DFT results

[r2SCAN meta-GGA] Sr5As2S2 in C2/m: cell volume per atom = 34.2 A^3/atom
[r2SCAN meta-GGA] α″-Fe8N: incompressibility = 195 GPa
[r2SCAN meta-GGA] LaCr3 in P2_1/m: crystal density = 6.10 g cm⁻³, E_compound − E_competing phases = 101 meV atom⁻¹, atomisation energy per atom = 3.50 eV atom⁻¹, DOS at EF = 0.40 per eV per atom
[r2SCAN meta-GGA] YPt4In in Cmmm: incompressibility = 173 GPa
[r2SCAN meta-GGA] Co3B2 in Pnnm: maximum on-site magnetic moment = 1.28 μB, volume magnetization μ0M = 0.00 T, spin polarization ratio at the Fermi energy (absolute value) = 0.00 %, energy advantage of parallel spin alignment over the best alternative arrangement = -6 meV per magnetic atom
[diffusion Monte Carlo on cohesion (with LDA's fixed nodes, against r2SCAN+rVV10)] Na2TeI6 in P21/c: DMC correction to E_coh = -0.12 eV atom⁻¹
[r2SCAN+rVV10] Ag3ZrNbS5 in Pc: enthalpy of formation = -0.92 eV atom⁻¹
[r2SCAN meta-GGA] MnSi in Cmcm: shear modulus = 76 GPa, Young's modulus = 172 GPa
[r2SCAN meta-GGA] GaMo3N5 in Cm: cell volume per atom = 10.4 A^3/atom
[GGA-PBEsol] HfTi4Cu8Al3 in Pm-3m: incompressibility = 144 GPa
[r2SCAN meta-GGA] CrZnP2 in P6_3/mmc: cell volume per atom = 15.1 A^3/atom
[GGA-PBEsol] SmS in Fm-3m (remark: 4f levels left out): calculated Eg = 0.00 eV [observed: band gap = 0.09 eV (black phase, NaCl-type, single crystal, electrical resistivity)]
[HSE06 hybrid DFT] Al2SbAs in R3m: calculated Eg = 1.19 eV
[r2SCAN meta-GGA] TlGeSe3 in P1: cell volume per atom = 29.6 A^3/atom
[r2SCAN meta-GGA] TiTcO4 in Cmmm: incompressibility = 243 GPa
[r2SCAN+DMFT at 600 K, paramagnetic] KBa3Sr4Ta2V6O24 in R-3m, double counting: following, bands: r2scan, kelvin: 600: DMFT spectral gap in the paramagnetic state = 0.0 eV, maximum persistent local magnetic moment along one axis in the paramagnetic state (DMFT) = 0.72 μB, largest DMFT instantaneous local moment m_inst along the spin quantisation axis = 1.62 μB
[r2SCAN meta-GGA] LiBe3O2(BO3) in P21: cell volume per atom = 7.4 A^3/atom
[PET-MAD, harmonic, on a structure that the potential relaxed and DFT didn't] Ti2Ge2O5 in P-4m2: minimum optical mode frequency at Γ from a machine-learning force field (MLFF, imaginary modes negative) = 14 cm⁻¹, maximum phonon frequency at Γ from a machine-learned interatomic potential (no NAC) = 734 cm⁻¹, minimum phonon frequency over cell-doubling q-points with a machine-learned interatomic potential (negative values denote imaginary frequencies) = 7 cm⁻¹, largest imaginary phonon frequency from a machine-learning potential (given as negative, 0 if none) = 0 cm⁻¹, phonon ω_max (MLIP) = 775 cm⁻¹, average phonon frequency from a machine-learning interatomic potential = 347 cm⁻¹
[r2SCAN+U] Cu2CdMnIn2O6 in Pm: enthalpy of formation = -1.47 eV atom⁻¹
[PBEsol+DMFT at 600 K with a fixed double counting] Ni6CuGa in P4/mmm, double counting: fixed, bands: pbesol, kelvin: 600: minimum of the magnetic-ion character at the VBM and at the CBM (DMFT, 0 if gapless or if the gap is set by a wide band) = 0.00 %
[r2SCAN meta-GGA] Fe2PtH in I4mm: crystal density = 12.19 g cm⁻³, E_compound − E_competing phases = 102 meV atom⁻¹, atomisation energy per atom = 4.42 eV atom⁻¹, DOS at EF = 0.33 per eV per atom
[r2SCAN meta-GGA] CaF2(100) slab in P4_2/mnm: surface energy σ = 0.67 J m-2 [observed: CaF2 (phase not stated): surface energy = 0.45 J/m² (78 K)]
[r2SCAN meta-GGA] NaFe4N4 in R-3m: incompressibility = 121 GPa
[r2SCAN meta-GGA] ScGe3N5 in P3m1: calculated smallest direct gap = 2.47 eV